First-principles data

tetragonal NiU4Si3 (space group No. 140)
functional: r²SCAN
V/N: 18.4 Å^3/atom

orthorhombic FeMoB (space group No. 62), no spin
functional: r²SCAN
V/N: 10.2 Å^3/atom

orthorhombic AlMg2CuSe4 (space group No. 31)
functional: r2SCAN+rVV10
V/N: 23.7 Å^3/atom

hexagonal Bi2Ca6As (space group No. 189)
functional: r²SCAN
V/N: 30.8 Å^3/atom

η-trimanganese dinitride (space group No. 139)
functional: r2SCAN+rVV10
V/N: 10.4 Å^3/atom

NaPF6 (space group F-43m)
functional: PBE0
V/N: 13.7 Å^3/atom
measured: NaPF6 (Fm-3m): volume = 13.79 Å³/atom (diffraction)

monoclinic VCrCa2O6 (space group No. 14)
functional: r2SCAN+U
V/N: 10.6 Å^3/atom

Mg4(CN2)N2 (space group P2/m)
functional: r²SCAN
V/N: 14.6 Å^3/atom

monoclinic ThGeN3 (space group No. 14)
functional: r²SCAN
V/N: 12.9 Å^3/atom

Ca2MgGe2O7 (space group P-421m)
functional: r2SCANh
V/N: 13.6 Å^3/atom

monoclinic SrBr2·2H2O (space group No. 12)
functional: r2SCAN+rVV10
V/N: 18.2 Å^3/atom

YCr(BO3)2 (space group R-3)
functional: r2SCAN+U
V/N: 10.2 Å^3/atom

monoclinic TlFrI2Br2 (space group No. 15)
functional: r2SCAN+rVV10
V/N: 45.8 Å^3/atom

TlNiF6 (space group P-1)
functional: r2SCAN+U
V/N: 12.8 Å^3/atom

Ba2NiReO6 (space group Fm-3m)
functional: r2SCAN+U
V/N: 13.1 Å^3/atom

rhombohedral B2C2N (space group No. 166)
functional: r²SCAN
V/N: 6.1 Å^3/atom

orthorhombic RuScB2 (space group No. 62)
functional: r²SCAN
V/N: 11.2 Å^3/atom

AgZnF3 (space group P4/mmm), no spin
functional: r2SCAN+U
V/N: 12.3 Å^3/atom
measured: AgZnF3 (Pm-3m): volume = 11.77 Å³/atom (diffraction)

rhombohedral rubidium germanium trichloride (space group No. 160)
functional: r2SCAN+rVV10
V/N: 29.5 Å^3/atom
measured: RbGeCl3 (P21/m): volume = 30.86 Å³/atom (diffraction)

rhombohedral Be9Ni2Si (space group No. 160), no spin
functional: r²SCAN
V/N: 8.3 Å^3/atom

tetragonal U7N6Te4 (space group No. 139)
functional: PBE
V/N: 20.1 Å^3/atom

orthorhombic NbMnBr6 (space group No. 58)
functional: r2SCAN+U+rVV10
V/N: 29.4 Å^3/atom

Lu3PdZn2In3 (space group P-62m)
functional: r²SCAN
V/N: 21.0 Å^3/atom

orthorhombic Fr2IBr5 (space group No. 69)
functional: r2SCAN+rVV10
V/N: 41.5 Å^3/atom